{"compound": "Sr2Au6In", "space_group": "Fm-3m", "system": "at 2 GPa", "method": "GGA-PBEsol", "density of states within about 0.2 eV of the Fermi level [states/eV per atom]": 0.253}
{"compound": "SmPdGe", "space_group": "Cmcm", "method": "PET-OMat-S (machine-learned potential)", "elastic Debye temperature [K]": 241.6}
{"compound": "Sr2ZrTiO6", "space_group": "P4/mmm", "method": "revTPSS", "energy of formation [eV per atom]": -3.23}
{"compound": "Ti3TaCoAl5", "space_group": "P4mm", "method": "PET-OMat-S (machine-learned potential)", "lowest optical phonon at the zone centre (negative if imaginary) [cm⁻¹]": 65.99}
{"compound": "scotlandite (lead(II) sulfite)", "method": "r²SCAN", "volume [Å³ per atom]": 14.7, "lab value": "volume 14.77 Å³/atom (diffraction)"}
{"compound": "Ti3Ga4", "space_group": "Immm", "method": "r²SCAN", "lattice constant a [Å]": 3.071, "lattice constant b [Å]": 4.072, "lattice constant c [Å]": 17.61, "density [g/cm³]": 6.370, "mean distance to the nearest neighbour [Å]": 2.557, "shortest distance from Ga to its first shell of neighbours [Å]": 2.407}
{"compound": "Sr2HgAsSb", "space_group": "Cmc2_1", "system": "+1% biaxial strain in the (001) plane, other dimensions held", "method": "GW (G0W0 from r2SCAN)", "theoretical smallest direct gap [eV]": 0.384}
{"compound": "TiReSTe3", "space_group": "P3m1", "method": "PBEsol+DMFT", "largest lasting moment of a d shell in the paramagnet [μB]": 0.117, "largest instantaneous moment of a d shell [μB]": 1.550, "mass enhancement of the quasiparticles": 1.056}
{"compound": "PbSiTeO6", "space_group": "P-6c2", "method": "mBEEF", "mean electron mass [electron masses]": 0.47}
{"compound": "CaMg6La", "space_group": "P-6m2", "method": "PBEsol+U", "density of states within about 0.2 eV of the Fermi level [states/eV per atom]": 0.878, "shear modulus (Hill average) [GPa]": 7.11, "Young's modulus (Hill average) [GPa]": 19.93, "elastic constant C11 [GPa]": 41.24, "elastic constant C12 [GPa]": 37.93, "elastic constant C13 [GPa]": 17.80}
{"compound": "V3PtB4", "space_group": "Pmmm", "system": "+1.5% biaxial strain in the (001) plane", "method": "SOGGA", "density of states within about 0.2 eV of the Fermi level [states/eV per atom]": 0.771}
{"compound": "NaBrF2", "space_group": "R-3m", "system": "-2.4% biaxial strain in the (0001) plane", "method": "HSE06", "theoretical smallest direct gap [eV]": 3.097, "median energy of the optical transitions [eV]": 11.03, "energy relative to the unstrained cell [meV/atom]": 3.652, "mean in-plane stress, positive in tension [GPa]": -1.106}
{"compound": "TiNbS4", "space_group": "C2/m", "method": "LDA", "remark": "doubtful: it includes the strain energy of another functional's geometry", "energy of formation [eV per atom]": -1.25}
{"compound": "LaYScAlO6", "space_group": "R3", "system": "+1.6% biaxial strain in the (0001) plane", "method": "GGA-PBEsol", "remark": "without LO-TO splitting", "top optical phonon [cm⁻¹]": 683}
{"compound": "InGa2NAsP", "space_group": "Pm", "method": "r²SCAN", "energy of formation [eV per atom]": -0.32}
{"compound": "Ru3PtAl4", "space_group": "R-3m", "method": "rev-vdW-DF2", "density of states within about 0.2 eV of the Fermi level [states/eV per atom]": 0.365}
{"compound": "MgAg2TeSe4", "space_group": "Imma", "system": "Imma order with 46% unlike pairs", "method": "r²SCAN", "theoretical band gap [eV]": 0.00}
{"compound": "Ta4Nb7", "space_group": "P-1", "system": "at 12 GPa", "method": "r²SCAN", "volume [Å³ per atom]": 17.0}
{"compound": "NbNi7", "space_group": "P-6m2", "method": "AM05", "density of states within about 0.2 eV of the Fermi level [states/eV per atom]": 1.393}
{"compound": "ordered Sn0.5Ge1.5Pb3", "space_group": "R3m", "method": "r²SCAN", "density of states within about 0.2 eV of the Fermi level [states/eV per atom]": 0.211}
{"compound": "Cd3GeS3Te", "space_group": "Amm2", "system": "-3% biaxial strain in the (001) plane", "method": "HLE17", "hole mass (harmonic mean over directions) [m_e]": 0.734}
{"compound": "R-niobia", "method": "HSE06+D3(BJ)", "shear modulus (Hill average) [GPa]": 57.45, "Young's modulus (Hill average) [GPa]": 155.0, "Poisson's ratio (Hill average)": 0.349, "longitudinal speed of sound in a polycrystal [km/s]": 7.325, "transverse speed of sound in a polycrystal [km/s]": 3.529, "elastic Debye temperature [K]": 494.0, "lab value": "Nb2O5 (P2/m): shear modulus 58.5 GPa (polycrystal, 295 K, sonic resonance), Poisson's ratio 0.32 (polycrystal, 295 K, sonic resonance); Nb2O5 (phase not stated): Young's modulus 150 GPa (ceramic, 293 K, hot pressed, approximate value)"}
{"compound": "Cd2HgS3", "space_group": "P3m1", "method": "PET-OMAD-S (machine-learned potential)", "volume [Å³ per atom]": 24.9}
{"compound": "As2SeTe2", "space_group": "R-3m", "system": "on the lattice of Sc2SeTe2", "method": "LDA", "theoretical band gap [eV]": 0.34, "lab value": "unstrained As2SeTe2 (amorphous): optical gap 0.83 eV (298 K, glass; edge at 15% transmission, 0.178 cm thick (absorption about 8 cm-1), optical transmission)"}